First-principles data

WC predicts that the rhombohedral ordered PbTe0.5S0.5 (11-20) surface [R-3m] (film 8.9 angstroms in thickness) has a computed bandgap of 1.17 eV.

DFT (LDA) gives a 2D sheet of monoclinic ordered GeS0.5Se0.5 [P21/m] (2-layer) a computed bandgap of 1.11 eV. Measurements on bulk GeS0.5Se0.5 (alloy, Pnma) find a band gap of 1.38 eV (polarised absorption and photoreflectance).

DFT (r2SCAN) predicts that monoclinic Al2GeSiO7 [Cm] has a computed bandgap of 4.55 eV.

SevenNet-0 (machine-learned potential) predicts that the tetragonal LiLaSb2 (100) surface [P4/nmm] (film 4.3 angstroms in thickness) has an E_surf of 0.63 J/m^2.

SCAN gives a neutral missing O atom (next to 1 Mg and 2 Si) in monoclinic MgSiO3 [C2/m] (cell size N_atoms = 30) a computed largest energy gap near the Fermi level of 2.759 eV and a computed energy separation between the highest filled and lowest empty states of 2.759 eV. As measured, undoped MgSiO3 (enstatite, Pbca) has a band gap of 8.8 eV (300 K, normal-incidence specular reflectance).

DFT-PBEsol gives the (110) surface of ZrTiN2 [P4/mmm] (6.7 Å film) a near-Fermi-level density of states (DOS, window half-width ≈ 0.2 eV) of 0.413 states/eV per atom.

PET-OMAD-S (machine-learned potential) gives orthorhombic Cs2SnBr3I3 [Fmm2] a formation energy of -1.23 eV/atom.

PBEsol+D3 predicts that the (11-20) surface of wurtzite GaSb [P63mc] (6.5 Å film) has an ionization potential (IP) of 4.87 eV. As measured, GaSb (F-43m) has an ionisation energy of 4.91 eV.

hybrid DFT (HSE06) predicts that a Se substitutional on Cl in tetragonal K2PtCl4 [P4/mmm] (site fraction 1/16) (remark: doubtful) has a computed largest energy gap near the Fermi level of 1.478 eV.

optB86b-vdW predicts that a slab model of the (100) surface of ordered W0.5Mo0.5Si2 (approximately 8 Å in thickness, {001}-oriented in the parent tetragonal frame, aluminum in place of the outermost silicon) has a near-Fermi-level density of states (DOS, window half-width ≈ 0.2 eV) of 0.762 states/eV per atom.

DFT-PBEsol predicts that the zinc blende ZnS (110) surface [F-43m] (film 9.5 angstroms in thickness) has an electron affinity of 3.64 eV. In experiments on it, the electron affinity is 3.8 eV ((110) face, photoemission ionisation energy minus band gap).

DFT-PBEsol predicts that a neutral missing Cl atom in rhombohedral ordered NaCl0.5Br0.5 [R-3m] (cell size N_atoms = 28) has a net spin magnetic moment per cell of 1 Bohr magnetons and a max. atomic spin moment ms of 0.012 Bohr magnetons.